DFT results

FeRh₃Al₂ [P4/mmm, no. 123], under uniaxial strain of +3% in the [100] direction
functional: PBEsol+SOC
total magnetic moment per atom: 0.69 μ_B/atom

V₂CN [P3m1, no. 156], at the lattice parameters of Ta₂CN
functional: DFT-PBEsol
total magnetic moment per atom: 0.33 μ_B/atom

CaMn₂Si₂N [I4/mmm, no. 139]
functional: DFT (r2SCAN)
remark: not the ground state
total magnetic moment per atom: 0.78 μ_B/atom

CaCoAuGe₂ [F222, no. 22]
functional: optB86b-vdW
total magnetic moment per atom: 0.26 μ_B/atom

Ni₂AlSi [Fm3̄m, no. 225], at the lattice parameters of Ru₂AlSi
functional: r2SCAN+rVV10
total magnetic moment per atom: 0.00 μ_B/atom

Ba₃Fe₂PbO₉ [P3̄m1, no. 164]
functional: DFT-PBEsol
remark: not the ground state
total magnetic moment per atom: 0.49 μ_B/atom

Co₂Si [Fm3̄m, no. 225]
functional: HSEsol
remark: doubtful
total magnetic moment per atom: 0.42 μ_B/atom

Fe3Ir [Pm-3n]
functional: r2SCAN+SOC
total magnetic moment per atom: 2.31 μ_B/atom

VWSe₂Te₂ [P3m1, no. 156]
functional: hybrid DFT (HSE06)
total magnetic moment per atom: 0.17 μ_B/atom

Co₇Cu [Fm3̄m, no. 225]
functional: PBEsol+SOC
total magnetic moment per atom: 1.41 μ_B/atom

RhNi₂Ag₃ [P4/mmm, no. 123], at the lattice parameters of RhNi₂Zn₃
functional: DFT-PBEsol
total magnetic moment per atom: 0.20 μ_B/atom

MoAu₃ [Pmmn, no. 59]
functional: DFT (r2SCAN)
total magnetic moment per atom: 0.65 μ_B/atom

SmTlSe₂ [R3̄m, no. 166]
functional: LDA (VWN)
total magnetic moment per atom: 1.27 μ_B/atom

CoPdCu₂In [P3m1, no. 156]
functional: DFT (LDA)
remark: not the ground state
total magnetic moment per atom: 0.29 μ_B/atom

MnCo₄Ga₃ [R3̄m, no. 166], under biaxial strain of -3.6% in the (0001) plane
functional: DFT (r2SCAN)
total magnetic moment per atom: 0.68 μ_B/atom

Ni₇Al [I4/mmm, no. 139], (100)-plane biaxial strain: +1.5%, cell clamped out of plane
functional: DFT (r2SCAN)
total magnetic moment per atom: 0.49 μ_B/atom

InCrO₂ [R3̄m, no. 166], under biaxial strain of +1.5% in the (112̄0) plane
functional: PBEsol+SOC
total magnetic moment per atom: 0.73 μ_B/atom

PtFe₃ [R3̄m, no. 166]
functional: SOGGA
total magnetic moment per atom: 2.07 μ_B/atom
expt.: PtFe3 (Cu3Au (L1_2) type, ordered, Pm-3m): saturation moment per atom 2.2 μB (extrapolated to 0 K, magnetization)

Cu₂MoBr₆ [R3̄, no. 148]
functional: DFT (LDA)
total magnetic moment per atom: 0.22 μ_B/atom

Ba₂IrPdO₆ [Fm3̄m, no. 225]
functional: DFT (r2SCAN)
remark: not the ground state
total magnetic moment per atom: 0.49 μ_B/atom

AcCuF₆ [C2/m, no. 12], under 10 GPa
functional: SCAN+rVV10
total magnetic moment per atom: 0.00 μ_B/atom

Ti₂Ge [P6₃/mmc, no. 194], at the lattice parameters of Ti₂Sn
functional: DFT-PBEsol
total magnetic moment per atom: 0.00 μ_B/atom

CoCu₅ [P2/m, no. 10]
functional: TM
total magnetic moment per atom: 0.24 μ_B/atom

Ti₃IrCo₂ [P4/mmm, no. 123]
functional: DFT-PBEsol
total magnetic moment per atom: 0.24 μ_B/atom

spinel MgV₂O₄ [Fd3̄m, no. 227], (001)-plane biaxial strain: +3%, cell clamped out of plane
functional: optB88-vdW
remark: not the ground state
total magnetic moment per atom: 0.57 μ_B/atom

CaFe₂Si₂ [I4/mmm, no. 139], +2% uniaxial deformation along [100], cell otherwise fixed
functional: TPSS
total magnetic moment per atom: 0.64 μ_B/atom

TiIrCoIn [F4̄3m, no. 216]
functional: hybrid DFT (HSE06)
total magnetic moment per atom: 0.25 μ_B/atom

CsCl-type CoSi, under +2.25% shear between [001] and [110]
functional: OFR2
total magnetic moment per atom: 0.35 μ_B/atom

CoCrF6 [R-3]
functional: MVS
remark: not the ground state
total magnetic moment per atom: 0.79 μ_B/atom

Ba2TiFeO6 [Fm-3m]
functional: DFT (r2SCAN)
total magnetic moment per atom: 0.40 μ_B/atom

hcp Co [P63/mmc], +1.5% shear strain between [1-100] and [0001]
functional: DFT (LDA)
total magnetic moment per atom: 1.61 μ_B/atom
expt.: unstrained Co (P63/mmc): saturation moment per atom 1.715 μB (single crystal, Magnetic balance from -183 degC up)

Fe₇Ga [I4/mmm, no. 139], under biaxial strain of +1.5% in the (110) plane
functional: DFT (r2SCAN)
total magnetic moment per atom: 2.25 μ_B/atom